Simulation summary

When Ga2InN3 (space group P3m1, No. 156) (+2.25% shear, axes [11-20] and [0001]) is calculated with DFT-PBEsol (remark: doubtful: the gap is so narrow that the bands may be inverted), the mh* (harmonic average over directions) is 0.288 m_0.
When PbTiBa2O6 (space group Fm-3m, No. 225) is calculated with DFT-PBE, the theoretical density is 7.121 g/cm3, the average nearest-neighbour interatomic distance is 2.199 angstrom, the lattice parameter a is 8.357 angstrom and the mean Pb-site bond distance (CN = 6) is 2.196 angstrom.
We ran PET-OMat-S (machine-learned potential) on Pt4NiCo2Ir (space group P4/mmm, No. 123) and found that its single-crystal elastic constant C11 is 150.5 GPa, its single-crystal elastic constant C12 is 261.3 GPa, its single-crystal elastic constant C13 is 162.5 GPa, its single-crystal elastic constant C33 is 358.9 GPa and its single-crystal elastic constant C44 is 108.4 GPa.
We ran DFT-PBE on ordered Hf0.75Ti0.25C (space group Pmmm, No. 47) (ε_biax = +1% in the (001) plane) and found that its average DOS within approximately ±0.2 eV of the Fermi level is 0.138 states/eV per atom.
When SnPbCs2Cl6 (space group P4/mmm, No. 123) (+2.25% shear, axes [110] and [001]) is calculated with DFT-PBE, the average nearest-neighbour interatomic distance is 3.052 angstrom, the minimum distance from Pb to its nearest neighbors is 2.839 angstrom and the maximum first-shell bond length around lead is 2.884 angstrom.
When rock-salt LaAs (space group Fm-3m, No. 225) (+0.5% uniaxial deformation along [110]) is calculated with DFT-PBEsol, the volume per atom is 29 Å³ per atom. As measured, unstrained LaAs (Fm-3m) has a volume of 28.72 Å³/atom (diffraction).
We ran DFT-PBEsol on Ge5Si (space group P3m1, No. 156) ((0001) plane strained biaxially by +2%, remaining dimensions unchanged) and found that its ΔE vs. the undeformed cell is 9.762 meV atom⁻¹ and its mean in-plane stress (negative in compression) is 3.288 GPa.
We ran DFT-PBE on VGaO4 (space group Cmmm, No. 65) and found that its theoretical density is 5.006 g/cm3, its average nearest-neighbour interatomic distance is 1.893 angstrom, its lattice parameter a is 6.352 angstrom, its lattice parameter b is 6.701 angstrom, its lattice parameter c is 2.878 angstrom and its mean Ga-site bond distance (CN = 6) is 1.998 angstrom.